First-principles data

* Ni1 Pt1 Si2 Ti2 (No. 11), +1.12% shear, axes [100] and [010]: PBEsol computed electronic band gap 0.00 eV
* Ge1 O8 Si1 Zn4 (No. 156): PBEsol computed electronic band gap 1.88 eV
* As2 Ga1 In1 (No. 31): PBE computed electronic band gap 0.00 eV [expt.: Ga0.5In0.5As (alloy, F-43m): band gap = 0.75 eV]
* Ag1 Li2 Sb1 (No. 216): r²SCAN+D4 computed electronic band gap 0.79 eV
* Mg6 S5 Se1 (No. 156), (10-10)-plane biaxial strain: -2%: LDA computed electronic band gap 2.38 eV
* AlB2P2Sb (P3m1): GW (G0W0 from LDA) computed electronic band gap 1.06 eV
* Nb1 O4 W1 (No. 65), (001)-plane biaxial strain: +0.8%: AM05 computed electronic band gap 0.00 eV
* LaNbO4 (I41/a), at 3 GPa: r²SCANh (remark: doubtful: the step to a band edge, which was taken from another method's bands, may not hold here) computed electronic band gap 5.50 eV [expt.: LaNbO4 (monoclinic fergusonite, C2/c) at ambient pressure: band gap = 4.35 eV (powder, UV-vis diffuse reflectance)]